Calculated properties

## F6MnSn2 (space group No. 15)
r2SCAN+U results
magnetization M: 0.00 μB per atom

## RbOH·2H2O (space group No. 107)
r2SCAN+rVV10 results
magnetization M: 0.00 μB per atom

## rubidium iron molybdate (space group No. 164)
HSE06 results
calculated band gap E_g: 3.92 eV

## O2PtRbTl (space group No. 44)
HSE06 results
calculated band gap E_g: 1.73 eV

## B20 cobalt monosilicide, pH: 7
a Pourbaix diagram (r2SCAN, with tabulated energies of ions and oxides) results
thermodynamic driving force for aqueous decomposition at pH 7 and a potential of 1.23 V: 5.41 eV/atom
atomic fraction lost to dissolution or gas evolution at pH 7 and 1.23 V (excluding O and H): 50 %
PBR based on oxygen-containing solid products (pH 7, 1.23 V): 1.4

## Be2CaN2 (space group No. 139)
r2SCAN results
calculated smallest direct band-gap energy E_g,dir: 2.67 eV

## Sr2CoMnO6 (space group I4/mmm)
r2SCAN+U results
density ρ: 5.61 g/cm³
D(E_F): 0.44 per eV per atom

## lanthanum niobate (space group No. 88)
r2SCAN results
V/N: 14.2 Å3/atom
experiment: LaNbO4 (C2/c): volume 13.85 Å³/atom (diffraction)